First-principles data

According to WC, Cs₂Ni₃P₂I₂ (Fmm2) has a calculated band gap of 1.27 eV. According to GGA-PBE, CoCu₂Ag (P2/m) has a calculated band gap of 0.00 eV. According to PBE0@PBE, Ca₆N₂PAs (P4/mmm) has a calculated band gap of 2.44 eV. According to r²SCAN+rVV10, In₃Sc₂N₅ (R3̄m) (in the unit cell of Lu₃Sc₂N₅) has a calculated band gap of 1.54 eV. At the GGA-PBE level, TaNbC2 (P-6) (+0.75% uniaxial strain along [0001]) shows a calculated band gap of 0.00 eV. At the HSE level, cubic perovskite KZnF3 (Pm-3m) shows a calculated band gap of 6.09 eV. At the PBE+D3(BJ) level, CdPbS₂ (P3m1) shows a calculated band gap of 1.17 eV. According to PW91, HfSn₃O₈ (Pmmm) has a calculated band gap of 1.67 eV. At the RPBE level, Mg₂Cd₂HgSe₅ (P3m1) shows a calculated band gap of 0.55 eV. According to GGA-PBEsol, Nb3WO8 (C2/m) (-0.75% uniaxial strain along [010]) has a calculated band gap of 0.00 eV. According to r²SCAN+rVV10, TaMo₃S₈ (Imm2) (under biaxial strain of +4.5% in the (010) plane) has a calculated band gap of 0.00 eV. According to B3LYP, MgHfO3 (C2/m) (on the lattice of MgTiO3) has a calculated band gap of 5.98 eV. According to GGA-PBEsol, Ba₂Bi₂O₂Se₃ (C2/m) has a calculated band gap of 1.27 eV. At the GGA-PBEsol level, ZrHf3O8 (Cm) shows a calculated band gap of 4.20 eV. At the r²SCAN level, sellaite (magnesium fluoride) (in the unit cell of CoF₂) shows a calculated band gap of 7.56 eV. Experiment gives unstrained MgF2 (P42/mnm) a band gap of 12.4 eV (reflectance). According to PBEsol0, alpha-magnesium antimonide (uniaxial strain ∥ [0001]: -0.8%) has a calculated band gap of 1.12 eV. As measured, unstrained Mg3Sb2 (hexagonal, P-3m1) has a band gap of 0.82 eV. At the LDA level, In₅GaN₆ (Cm) (uniaxial strain ∥ [001]: -0.8%) (remark: doubtful: the gap is so narrow that the bands may be crossed or inverted) shows a calculated band gap of 0.04 eV. According to PBE+rVV10L, a sheet of ZrTiS2Se2 (+0.5% uniaxial strain in its plane, at right angles to a shortest lattice vector) has a calculated band gap of 0.00 eV. According to HSEsol, a 2D sheet of cadmium(II) iodide (ε_biax = +2% in plane) has a calculated band gap of 3.51 eV. According to PBE0, titania (P3₂21) (under biaxial strain of -0.8% in the (0001) plane) has a calculated band gap of 5.83 eV. When unstrained TiO2 (tetragonal) is measured, the band gap is 3.05 eV. According to SCAN, TaVCSi (R3m) has a calculated band gap of 0.00 eV. According to PBE+D3(BJ), Au3Ga3Se5Te (Cm) (on the lattice of In3Ga3Se5Te) has a calculated band gap of 0.00 eV. According to PBE0, In3GaN4 (P-43m) has a calculated band gap of 1.68 eV. According to PBE+D3, RbCuTe (P4/nmm) has a calculated band gap of 0.45 eV.